AuInI4 [I-4] was studied in HSE, where its volume equals 45 Å³/atom.

Within GGA-PBE, KBiF6 [R-3] is found to have a volume of 25 Å³/atom. Experimentally, KBiF6 (P-4c2) has a volume of 17.33 Å³/atom (diffraction).

Within r²SCAN+rVV10, monoclinic NaSbSeTe [Pm, No. 6] is found to have a volume of 30 Å³/atom.

Within GGA-PBE, LiCaAs [P63/mmc] is found to have a volume of 21 Å³/atom.

tetragonal IrNaSn4 [I4/mcm, No. 140] was studied in r²SCAN, where its volume equals 25 Å³/atom.

Sc2Ga2Te5 [P3m1] was studied in r²SCAN+D4, where its volume equals 30 Å³/atom.

tetragonal LiLuO2 [I41/amd, No. 141] was studied in r²SCAN, where its volume equals 12 Å³/atom.

Within r²SCAN, orthorhombic KAsO2 (potassium arsenite) [Ibam, No. 72] is found to have a volume of 18 Å³/atom. Experiment gives KAsO2 (Pbcm) a volume of 18.03 Å³/atom (diffraction).

cubic Cs6PtTe2 [Fm-3m, No. 225] was studied in GGA-PBE, where its volume equals 50 Å³/atom.

Within r²SCAN+D4, orthorhombic Si2H6Te (disilyl telluride) [Pnn2, No. 34] is found to have a volume of 17 Å³/atom.

α-rubidium tetrafluoroaluminate [P4/mbm, No. 127] was studied in HSE, where its volume equals 14 Å³/atom. Experiment gives RbAlF4 (P4/mbm) a volume of 13.74 Å³/atom (diffraction).

Within HSE06+D3, cubic As4O6 (arsenic trioxide) [I-43m, No. 217] is found to have a volume of 19 Å³/atom. Measurements on As4O6 (P21/c) find a volume of 16.56 Å³/atom (diffraction).

CsAlGe3O8 [P-1] was studied in r²SCAN+rVV10, where its volume equals 13 Å³/atom.

Within r²SCAN+U, triclinic FeMgO2 [P-1, No. 2] is found to have a volume of 10 Å³/atom.

Within r²SCAN, rhombohedral CoFeS2 [R3m, No. 160] is found to have a volume of 18 Å³/atom.

Within r²SCAN, tetragonal Ag2Cs4F13 [P4/mmm, No. 123] is found to have a volume of 19 Å³/atom.

Zn2Fe3CrO8 [R-3m] was studied in r²SCAN+U, where its volume equals 11 Å³/atom.

PtTa2Se7 [C2/m] was studied in r²SCAN, where its volume equals 24 Å³/atom.

triclinic Fe2NaO4 [P-1, No. 2] was studied in r²SCAN+U+rVV10, where its volume equals 12 Å³/atom.

Within r²SCAN+D4, trigonal As2Ge2Te5 [P-3m1, No. 164] is found to have a volume of 28 Å³/atom.

Within r²SCAN+U+rVV10, CuMnBr4 [P-1] is found to have a volume of 25 Å³/atom.

K3Sn2I7 [I4/mmm] was studied in r²SCAN, where its volume equals 48 Å³/atom.

Within r²SCAN+U, tetragonal FePO4 (iron phosphate) [I-4, No. 82] is found to have a volume of 17 Å³/atom. As measured, FePO4 (P3121) has a volume of 13.66 Å³/atom (293 K, diffraction).

Ba2SrAs2 [P-3m1] was studied in GGA-PBE, where its volume equals 37 Å³/atom.

rhombohedral CsNaO3Si [R3m, No. 160] was studied in r²SCAN, where its volume equals 21 Å³/atom.

Within r²SCAN, cubic MoRe2W [Fm-3m, No. 225] is found to have a volume of 15 Å³/atom.

Within r²SCAN, trigonal FeInMgTe4 [P3m1, No. 156] is found to have a volume of 33 Å³/atom.

Within GGA-PBE, tetragonal Ag2BaGeS4 [I-42m, No. 121] is found to have a volume of 24 Å³/atom. Experimentally, it has a volume of 23.36 Å³/atom (diffraction).

Within r²SCAN+rVV10, trigonal LuMn5Te8 [P3m1, No. 156] is found to have a volume of 27 Å³/atom.

monoclinic KLuMn2Te4 [Cm, No. 8] was studied in r²SCAN, where its volume equals 32 Å³/atom.

Within r²SCAN, LuFe4As2 [P42/mnm] is found to have a volume of 15 Å³/atom.

Within r²SCAN, triclinic (H3O)Cs3(SO4)2·H2O [P1, No. 1] is found to have a volume of 16 Å³/atom.